DFT results

AlCuAg (space group P3m1, #156); DFT-PBEsol; average volume per atom 14.5 Å3/atom
Ti<sub>4</sub>C<sub>3</sub>N (space group R-3m, #166), -3% biaxial strain in the (0001) plane; CHGNet 0.3.0 (machine-learned potential); average volume per atom 9.7 Å3/atom
CsCl-type PdMg (space group Pm-3m); DFT-PBEsol; average volume per atom 15.6 Å3/atom [measured: volume 15.19 Å³/atom (diffraction)]
tetragonal perovskite SRO (space group I4/mcm, #140); SevenNet-l3i5 (machine-learned potential); average volume per atom 12.6 Å3/atom [measured: SrRuO3 (Pnma): volume 12.08 Å³/atom (diffraction)]
Pd<sub>2</sub>SrAs<sub>2</sub> (space group I4/mmm, #139), at 8 GPa; DFT-PBE; average volume per atom 18.9 Å3/atom
Ga4TeSeS2 (space group P3m1); DFT (LDA); average volume per atom 23.4 Å3/atom
ordered Bi<sub>2</sub>Te<sub>1.5</sub>S<sub>0.5</sub>Se (space group Pm, #6); GFN1-xTB (tight binding); average volume per atom 27.3 Å3/atom
cinnabar mercuric telluride, -2% biaxial strain in the (0001) plane; DFT-r2SCAN; average volume per atom 32.0 Å3/atom [measured: unstrained HgTe (F-43m): volume 33.85 Å³/atom (diffraction)]
HfSn<sub>3</sub>F<sub>10</sub> (space group Pmmm, #47), at 12 GPa; PET-OMAD-S (machine-learned potential); average volume per atom 12.0 Å3/atom
CdCu<sub>2</sub>GeO<sub>4</sub> (space group I4mm, #107); DFT-r2SCAN; average volume per atom 12.2 Å3/atom
ScLaBiFeO6 (space group R3), -1.5% uniaxial strain along [0001]; SevenNet-l3i5 (machine-learned potential) (remark: not the ground state); average volume per atom 13.2 Å3/atom
barium tin oxide (space group Imma, #74), -0.8% uniaxial strain along [001]; PET-MAD-S 1.6+D3(BJ) (machine-learned potential); average volume per atom 13.9 Å3/atom [measured: unstrained BaSnO3 (Pm-3m): volume 13.87 Å³/atom (diffraction)]
BiSrBa (space group Imm2, #44); DFT-PBE; average volume per atom 43.4 Å3/atom
ordered Si<sub>0.5</sub>Ge<sub>0.5</sub> (space group P1, #1); SevenNet-0 (machine-learned potential) (remark: doubtful); average volume per atom 20.5 Å3/atom
Ge2N2O (space group Cmc21); DFT-PBEsol; average volume per atom 13.9 Å3/atom [measured: volume 13.68 Å³/atom (diffraction)]
Si<sub>4</sub>CGe<sub>3</sub> (space group Amm2, #38); DFT-PBEsol; average volume per atom 18.3 Å3/atom